Simulation summary

trigonal WMoN2 (space group P3m1, trigonal) by PBEsol => lattice parameter along the a axis 2.832 angstrom, c lattice constant 11.40 angstrom
monoclinic MoFeAl6 (space group C2/m, monoclinic), (010) slab, 9.1 Å film by PBEsol (remark: doubtful) => average nearest-neighbor distance ⟨d_NN⟩ 2.550 angstrom, slab thickness between the outermost nuclei 7.853 angstrom, minimum interatomic distance 2.361 angstrom
orthorhombic antimony triselenide (space group Pnma, orthorhombic), 2D slab, 1 layer by HSE06@PBE => IP 5.45 eV [measured: Sb2Se3 (orthorhombic, Pbnm setting, Pnma): ionisation energy = 5.13 eV ((100) face, XPS valence band edge and secondary electron cut-off)]
CdBiO2Cl, V_Cd⁰ center in a sheet, 20-atom cell by PBEsol => CBM depth below vacuum 5.88 eV
monoclinic molybdenum diphosphide (space group C2/m, monoclinic) by PBEsol => lattice parameter along the a axis 8.437 angstrom, b-axis lattice constant 3.124 angstrom, c lattice constant 7.445 angstrom, crystal density 6.123 g/cc, average nearest-neighbor distance ⟨d_NN⟩ 2.380 angstrom, angle between the a and c axes of the conventional cell 119.2 degrees [measured: c = 7.472 Å (X-ray diffraction, on the paper's own axes)]
monoclinic lutetium niobate (space group P2_1, monoclinic) by HSE06@PBE => computed E_g^dir 5.053 eV
tetragonal SnSi (space group I-4m2, tetragonal) by PBE => near-Fermi-level density of states (DOS, window half-width ≈ 0.2 eV) 0.416 states/eV per atom, mean carrier speed at the Fermi energy 12.19 10⁵ m/s
tetragonal SnGeO4 (space group I4_1/a, tetragonal), In_Ge center, 25% In by PBE (remark: doubtful) => c lattice constant 10.90 angstrom
Pb2SSe (space group R-3m), (11-20) surface, 8.5 Å film by HSE06 => computed E_g^dir 1.822 eV [measured: bulk PbS0.5Se0.5 (alloy, Fm-3m): band gap = 0.33 eV (300 K)]
half-Heusler HfNiPb by PBEsol => atomic volume 19.1 A^3/atom
orthorhombic TiW (space group Cmmm, orthorhombic) by PBEsol (remark: doubtful: it includes the strain energy of another functional's geometry) => enthalpy of formation -0.02 eV atom⁻¹
Al2GaAs3 (space group P3m1), (11-20) surface, 6.0 Å film by PBEsol => IP 5.27 eV
trigonal MgYAg (space group P31m, trigonal), Sr_Y center, 1 in 9 by vdW-DF2 (remark: doubtful: it includes the strain energy of another functional's geometry) => substitutional energy 0.02 eV
trigonal Rb4PtPdC4 (space group P-3m1, trigonal), (11-20) slab, 5.3 Å film by PBEsol => average nearest-neighbor distance ⟨d_NN⟩ 2.059 angstrom, slab thickness between the outermost nuclei 3.406 angstrom, minimum interatomic distance 1.272 angstrom
rocksalt titanium mononitride, (001) slab, 8.5 Å film by PBE => work function φ 2.79 eV [measured: TiN (Fm-3m): work function = 3.75 eV]
face-centered cubic palladium, (111) slab, 9.0 Å film by WC (remark: doubtful: it includes the strain energy of another functional's geometry) => E_surf 1.63 J/m2 [measured: Pd (fcc, Fm-3m): mean surface energy = 2.1 J/m²]
HfSiO4 (space group I41/amd), (110) surface, 4.7 Å film by PBEsol => average nearest-neighbor distance ⟨d_NN⟩ 1.728 angstrom, slab thickness between the outermost nuclei 4.223 angstrom, minimum interatomic distance 1.644 angstrom
rhombohedral Li2CdZnP2 (space group R3m, rhombohedral) by PBE0@PBE => computed E_g^dir 2.264 eV
orthorhombic HfPtSi (space group Pnma, orthorhombic) by PET-OMat-S (machine-learned potential) => enthalpy of formation -1.10 eV atom⁻¹
marcasite FeTe2 (space group Pnnm), (010) surface, 15.4 Å film by PBEsol (remark: doubtful) => E_surf 1.09 J/m2
monoclinic HfNbAl6 (space group C2/m, monoclinic), (010) slab, 3.9 Å film by PBE => near-Fermi-level density of states (DOS, window half-width ≈ 0.2 eV) 0.719 states/eV per atom
rhombohedral InGaAsBi (space group R3m, rhombohedral), (11-20) slab, 8.8 Å film by r²SCAN (remark: doubtful: it includes the strain energy of another functional's geometry) => E_surf 0.44 J/m2
NbMo5, (100)-cut slab, about 8 Å thick ({111} on the underlying cubic axes) by LDA => work function φ 4.26 eV
tetragonal NaAgSc2Te2Se2 (space group P4/mmm, tetragonal) by LDA => near-Fermi-level density of states (DOS, window half-width ≈ 0.4 eV) 0.282 states/eV per atom, ΔE_mix vs. P4/mmm NaAgSc2Te4 and P4/mmm NaAgSc2Se4 26.67 meV per atom
tetragonal dimanganese arsenide (space group P4/nmm, tetragonal), (001) slab, 12.6 Å film by PBE => net magnetic moment μ 1.73 μ_B/atom
trigonal NbSeTe (space group P-3m1, trigonal) by PBE+rVV10L => near-Fermi-level density of states (DOS, window half-width ≈ 0.2 eV) 0.994 states/eV per atom
alpha-SnO (space group P4/nmm), sheet, 3 layers by r²SCAN+D3(BJ) => cleaving energy 0.50 J/m2
rhombohedral scandium aluminate (space group R32, rhombohedral), Ga_Al center, 1 in 8 by PET-OMat-S (machine-learned potential) => substitutional energy 2.88 eV
cubic CrFeCoZn (space group F-43m, cubic) by MACE-MPA-0 (machine-learned potential) => minimum optical phonon frequency ω_min at the Γ point (imaginary modes negative) 119.4 1/cm
monoclinic InAl (space group Pm, monoclinic) by PET-OMat-S (machine-learned potential) (remark: doubtful: it relaxed to a cell whose proportions differ from the given one's by over 8%) => enthalpy of formation 0.15 eV atom⁻¹
rhombohedral Mg2Pt3O8 (space group R-3m, rhombohedral), Bi_Mg center, 1 in 4 by MACE-MPA-0 (machine-learned potential) => substitutional energy 3.27 eV
orthorhombic RbNaO2 (space group Pmmn, orthorhombic) by PBE+D3 => enthalpy of formation -1.17 eV atom⁻¹